Calculated properties

Task: estimate the r2SCAN result for Ag2MgTiS4 [No. 82] (remark: without LO-TO splitting).
Answer: top optical phonon 407 cm⁻¹

Q: What does r2SCAN give for CuGa2AsSe2 [No. 119] (remark: without LO-TO splitting)?
A: The top optical phonon is 269 cm⁻¹.

Task: estimate the r2SCAN result for Nd2O2S (neodymium oxysulphide) [No. 164] (remark: without LO-TO splitting).
Answer: top optical phonon 429 cm⁻¹

Task: estimate the r2SCAN result for PdP2O6 [No. 15] (remark: has imaginary modes; without LO-TO splitting).
Answer: top optical phonon 1289 cm⁻¹

Task: estimate the r2SCAN result for PdSi3P2 [P1] (remark: without LO-TO splitting).
Answer: top optical phonon 497 cm⁻¹

Q: What does r2SCAN give for Rb2Hg(SeO3)2 [No. 166] (remark: without LO-TO splitting)?
A: The top optical phonon is 807 cm⁻¹.

Q: What does r2SCAN give for KNbS2 [No. 194] (remark: without LO-TO splitting)?
A: The top optical phonon is 407 cm⁻¹.

Task: estimate the r²SCAN+rVV10 result for ScAs3S6 [No. 11] (remark: has imaginary modes; without LO-TO splitting).
Answer: top optical phonon 392 cm⁻¹

Task: estimate the r2SCAN result for AuBe5 [F-43m] (remark: without LO-TO splitting).
Answer: top optical phonon 825 cm⁻¹

Task: estimate the r2SCAN result for CsTa(PO4)2 [No. 12] (remark: without LO-TO splitting).
Answer: top optical phonon 1290 cm⁻¹

Task: estimate the r²SCAN+rVV10 result for CdIn4P4Se [No. 160] (remark: without LO-TO splitting).
Answer: top optical phonon 331 cm⁻¹

Q: What does r2SCAN give for AlP2O6F [No. 15] (remark: has imaginary modes; without LO-TO splitting)?
A: The top optical phonon is 1392 cm⁻¹.

Task: estimate the r2SCAN result for CaZrGeO5 [No. 2] (remark: without LO-TO splitting).
Answer: top optical phonon 858 cm⁻¹

Task: estimate the r2SCAN result for LaMgCuP2 [No. 156] (remark: without LO-TO splitting).
Answer: top optical phonon 375 cm⁻¹

Task: estimate the r2SCAN result for BaBiNbO6 [P-31c] (remark: without LO-TO splitting).
Answer: top optical phonon 689 cm⁻¹

Task: estimate the r²SCAN+U result for CaMn2P2 [No. 139] (remark: without LO-TO splitting).
Answer: top optical phonon 304 cm⁻¹

Experiment gives Mg2SiO4 (Fd-3m) a highest zone-centre phonon of 834 cm⁻¹ (Raman).
Q: What does r2SCAN give for Mg2SiO4 [Fddd] (remark: without LO-TO splitting)?
A: The top optical phonon is 988 cm⁻¹.

Task: estimate the r2SCAN result for Ba2F5 [Ibam] (remark: has imaginary modes; without LO-TO splitting).
Answer: top optical phonon 280 cm⁻¹

Q: What does r2SCAN give for NaBa3RuO6 [No. 167] (remark: without LO-TO splitting)?
A: The top optical phonon is 622 cm⁻¹.

Task: estimate the r2SCAN result for LiBrO4·H2O [C2/c] (remark: without LO-TO splitting).
Answer: top optical phonon 3664 cm⁻¹

Task: estimate the r2SCAN result for YZnGa [No. 194] (remark: has imaginary modes; without LO-TO splitting).
Answer: top optical phonon 226 cm⁻¹

Q: What does r²SCAN+rVV10 give for In2TeS4 [No. 87] (remark: without LO-TO splitting)?
A: The top optical phonon is 359 cm⁻¹.

Q: What does r²SCAN+U give for β-uranous-uranic oxide (remark: without LO-TO splitting)?
A: The top optical phonon is 814 cm⁻¹.

Task: estimate the r²SCAN+U result for CaNiPd3O8 [No. 166] (remark: without LO-TO splitting).
Answer: top optical phonon 600 cm⁻¹